When BaSe (Fm-3m) is measured, the bulk modulus is 41.5 GPa. According to SevenNet-0 (machine-learned potential), NaCl-type barium selenide has a bulk elastic modulus of 40 GPa.
According to PBEsol, ordered In$_{0.5}$Al$_{0.5}$As$_{0.5}$Sb$_{0.5}$ in Pmm2, #25 (at the lattice parameters of GaAlAsSb) has an avg. NN distance r$_{NN}$ of 2.497 Å and a ⟨d⟩ from the In site to its 4 NNs of 2.629 Å.
At the PBEsol level, ordered Sc$_{0.5}$Al$_{0.5}$BN$_{2}$ in P3m1, #156 (at the lattice parameters of GaAlB$_{2}$N$_{4}$) (remark: without LO-TO splitting) shows a highest phonon wavenumber at q = 0 (without LO–TO splitting) of 1222 cm-1.
According to PBE, MoCr$_{22}$C$_{6}$ in Fm$\bar{3}$m, #225 has a calculated E$_{g}$ sampled on the k-grid (possibly larger than the full-zone gap, set to 0 when less than 0.1 eV) of 0.00 eV.
According to PBEsol, Zr$_{2}$VCN$_{2}$ in P3m1, #156 has a DOS within ~0.2 eV of E$_{F}$ of 0.412 states/eV per atom.
According to HSE03, a 2D form of BiAsSeTe$_{2}$ (remark: doubtful) has an ionization potential (IP) of 5.53 eV.
At the PBEsol level, ordered Ga$_{0.75}$Al$_{0.25}$N in Cm, #8 (uniaxially strained by +2.4% along [001], zero transverse strain) shows a strain energy of 6.716 meV atom⁻¹ and a uniaxial tensile stress (negative in compression) of 8.132 GPa.
According to MACE-MPA-0 (machine-learned potential), nickel diarsenide (NiAs$_{2}$) in Fm$\bar{3}$m, #225 (ε_[110] = +0.5%, uniaxial) (remark: without LO-TO splitting) has a highest phonon wavenumber at q = 0 (without LO–TO splitting) of 136 cm-1.
According to PBE, ordered AlP$_{0.5}$Sb$_{0.5}$ in P3m1, #156 has a V/N of 25.2 Å³/atom.
At the PBE level, ordered In$_{0.5}$AlGa$_{0.5}$O$_{3}$ in R3, #146 ((0001) biaxial strain, ε$_{∥}$ = +3%, ε$_{⊥}$ = 0) (remark: doubtful) shows a hole eff. mass (directional harmonic avg.) of 1.893 m₀.
According to AM05+U, Hf$_{2}$ZrSiO$_{8}$ in P$\bar{4}$m2, #115 (at p = 1.5 GPa) has a calculated band gap of 1.94 eV.
At the CHGNet 0.3.0 (machine-learned potential) level, RhCo in R$\bar{3}$m, #166 (ε_[1$\bar{1}$00] = +2%, uniaxial) shows a V/N of 12.8 Å³/atom.
According to PBEsol, ordered Sn$_{0.25}$Si$_{0.75}$O$_{2}$ in P2/m, #10 ((001)-plane biaxial strain: -1.6%) has an electron effective mass of 0.45 m₀.
At the LDA level, a sheet of MoS2 (+0.5% uniaxial strain along a shortest lattice vector) (remark: doubtful) shows a hole eff. mass (directional harmonic avg.) of 3.041 m₀.
At the EAM (force field) level, Co$_{3}$Au in Pm$\bar{3}$m, #221 shows a bulk elastic modulus of 174 GPa.
According to PBE+D3(BJ), Sr$_{2}$MgPb$_{2}$O$_{7}$ in P$\bar{4}$2$_{1}$m, #113 (remark: doubtful) has a hole eff. mass (directional harmonic avg.) of 1.241 m₀.
According to PBE, AgZrS2 in R3m has a DOS within ~0.2 eV of E$_{F}$ of 0.418 states/eV per atom and a mean carrier speed at the Fermi energy of 4.557 10⁵ m/s.
According to PET-MAD-S 1.6 (machine-learned potential), YPdGe in F$\bar{4}$3m, #216 has a min. optical phonon freq. at Γ (imag. as negative) of 130.0 cm-1.
At the MACE-MPA-0 (machine-learned potential) level, In$_{2}$GaAs$_{2}$Sb in P$\bar{3}$m1, #164 ((0001) biaxial strain, ε$_{∥}$ = -2.4%, ε$_{⊥}$ = 0) (remark: without LO-TO splitting) shows a highest phonon wavenumber at q = 0 (without LO–TO splitting) of 143 cm-1.
According to PBE, Ag$_{3}$Cu$_{3}$Sn$_{2}$ in Pm, #6 has a V/N of 17.1 Å³/atom.
At the PBEsol level, CaSrSn2O6 in P4/mmm (at 1.5 GPa) shows an electron effective mass of 0.22 m₀.
In experiments on GaN (P63mc), the formation enthalpy is -130 kJ/mol (a quantity whose measured values have been debated). At the PBE level, gallium(III) nitride (GaN) in P6$_{3}$/mmc, #194 (remark: doubtful: it includes the strain energy of another functional's geometry) shows a formation energy from the elements of 0.08 eV per atom.
When unstrained MgO (rocksalt, Fm-3m) is measured, the highest zone-centre phonon is 396.5 cm⁻¹ (single crystal, 295 K, infrared reflectance). According to r2SCAN, magnesia (MgO) ((111) biaxial strain, ε$_{∥}$ = +3%, ε$_{⊥}$ = 0) (remark: without LO-TO splitting) has a highest phonon wavenumber at q = 0 (without LO–TO splitting) of 343 cm-1.
According to SevenNet-0+D3(BJ) (machine-learned potential), ordered K$_{0.5}$Na$_{2}$Li$_{0.5}$Sb in R$\bar{3}$m, #166 has a bulk elastic modulus of 20 GPa.
At the PBEsol level, ordered Ga$_{0.5}$Al$_{0.5}$N in P3m1, #156 ((0001)-plane biaxial strain: +1.5%) shows a hole eff. mass (directional harmonic avg.) of 0.611 m₀, a strain energy of 6.556 meV atom⁻¹ and an avg. in-plane stress (+ = tension) of 6.257 GPa.
According to PBE+U, Co5AgF12 in Cmmm has a V/N of 12.5 Å³/atom.
At the PET-OMat-S (machine-learned potential) level, Cu$_{2}$InSn in P4/mmm, #123 (remark: doubtful: it relaxed to a cell whose proportions differ from the given one's by over 8%; without LO-TO splitting) shows a highest phonon wavenumber at q = 0 (without LO–TO splitting) of 149 cm-1.
At the PET-MAD-S 1.6 (machine-learned potential) level, ScGa$_{2}$In$_{3}$N$_{6}$ in Cm, #8 shows a V/N of 13.9 Å³/atom.
At the PET-OMat-S (machine-learned potential) level, Mg$_{6}$Zn$_{2}$CN in P4/mmm, #123 ((100) biaxial strain, ε$_{∥}$ = +1.6%, ε$_{⊥}$ = 0) shows a strain energy of 4.042 meV atom⁻¹ and an avg. in-plane stress (+ = tension) of 2.350 GPa.
According to MACE-MPA-0 (machine-learned potential), Ga$_{4}$Al$_{3}$N$_{4}$As$_{3}$ in Cm, #8 (remark: doubtful: it relaxed to a cell whose proportions differ from the given one's by over 8%) has a Hill shear modulus of 43.90 GPa, a modulus of elasticity (Hill average) of 113.8 GPa, a Poisson's ratio (Hill) of 0.296, a Vickers hardness (empirical model) of 6.629 GPa, an aggregate compressional wave velocity V$_{P}$ of 5.551 km/s and a transverse acoustic velocity v$_{T}$ in polycrystalline form of 2.987 km/s.
At the PET-OMat-S (machine-learned potential) level, MoGe2C3 in P63mc shows a formation energy from the elements of 0.53 eV per atom.
At the PBEsol level, LiSbS$_{2}$ in C2/c, #15 shows a total-energy difference E − E_P3m1 of -131.2 meV atom⁻¹.